{"compound": "alpha-germanium telluride", "experiment": "GeTe (Fm-3m): volume 26.81 Å³/atom (diffraction)", "method": "DFT (LDA)", "atomic volume [Å³ per atom]": 26.1}
{"compound": "In₃Ga₂AlN₆", "space_group": "P3m1", "method": "DFT-HSE06", "theoretical min. direct gap [eV]": 1.549}
{"compound": "AgNbP₂", "space_group": "R3̄m", "method": "DFT-PBEsol", "E_form [eV/atom]": -0.20}
{"compound": "IrAl₂", "space_group": "P4/mmm", "system": "+1.5% [110] uniaxial strain", "method": "DFT-PBEsol", "min. optical phonon freq. at Γ (imag. as negative) [cm-1]": 183.9}